DFT results

MS0 run on tetragonal CdIn2SiN4 (space group No. 121), at 10 GPa finished: volume per atom = 13.0 Å3/atom
DFT-PBEsol run on cubic intermetallic Ag7Cu (space group No. 225) finished: volume per atom = 16.1 Å3/atom
r2SCAN+rVV10 run on monoclinic BaPbZnO2Br2 (space group No. 8) finished: volume per atom = 22.8 Å3/atom
r2SCAN+D3(BJ) run on Br2ICl (space group C2/m) finished: volume per atom = 33.0 Å3/atom
hybrid DFT (HSE06) run on Nb2TiSiC4 (space group P3m1), +2.4% uniaxial strain along [11-20] finished: volume per atom = 12.8 Å3/atom
PET-MAD-S 1.6 (machine-learned potential) run on rhombohedral magnesium mercury telluride (MgHg4Te5) (space group No. 160) finished: volume per atom = 35.2 Å3/atom
WC run on CaRuAl2 (space group P4/mmm) finished: volume per atom = 18.0 Å3/atom
PET-MAD-S 1.6 (machine-learned potential) run on cubic zinc yttrium nitride (ZnY3N) (space group No. 221) finished: volume per atom = 21.7 Å3/atom
MS1 run on ScHfN (space group P-6m2) finished: volume per atom = 15.4 Å3/atom
hybrid DFT (HSE06) run on rhombohedral Mg3Zn2Se2Te3 (space group No. 160) finished: volume per atom = 29.0 Å3/atom
GAM run on rhombohedral Ba2La4SO7 (space group No. 160), +4.5% equibiaxial strain in (0001) finished: volume per atom = 23.6 Å3/atom
DFT-PBEsol run on K2SnPbF6 (space group Pm) finished: volume per atom = 20.5 Å3/atom
DFT-PBEsol run on Ir3Zn (space group P-6m2) finished: volume per atom = 13.9 Å3/atom
PBE0-1/3 run on orthorhombic manganese telluride (MnTe) (space group No. 36), under uniaxial strain of +0.8% in the [100] direction finished: volume per atom = 32.7 Å3/atom; vs experimental value: unstrained MnTe (P63/mmc): volume = 24.89 Å³/atom (diffraction)
DFT (r2SCAN) run on tetragonal intermetallic AuAl (space group No. 129) finished: volume per atom = 16.7 Å3/atom
r2SCAN+SOC run on orthorhombic intermetallic Ti6Nb2VZn3 (space group No. 65), -2.4% equibiaxial strain in (001) finished: volume per atom = 15.8 Å3/atom
DFT-PBEsol run on monoclinic Al3GaS2Se4 (space group No. 8) finished: volume per atom = 26.9 Å3/atom
PBE0-1/3 run on CsYCdBr6 (space group P312) finished: volume per atom = 41.3 Å3/atom
PET-OMat-S (machine-learned potential) run on TaZrVN3 (space group P3) finished: volume per atom = 11.3 Å3/atom
DFT-PBEsol run on orthorhombic barium tungsten oxide (Ba2WO5) (space group No. 62) finished: volume per atom = 15.0 Å3/atom
EAM (force field) run on monoclinic intermetallic AuAg (space group No. 12) finished: volume per atom = 16.8 Å3/atom
PET-MAD-S 1.6+D3(BJ) (machine-learned potential) run on HfZrS4 (space group C2/m), -3% uniaxial strain along [010] finished: volume per atom = 22.6 Å3/atom
hybrid DFT (HSE06) run on tetragonal intermetallic Ta2NbNi (space group No. 123) finished: volume per atom = 16.1 Å3/atom
SOGGA run on tetragonal intermetallic ZnSc2Zr (space group No. 123) finished: volume per atom = 20.3 Å3/atom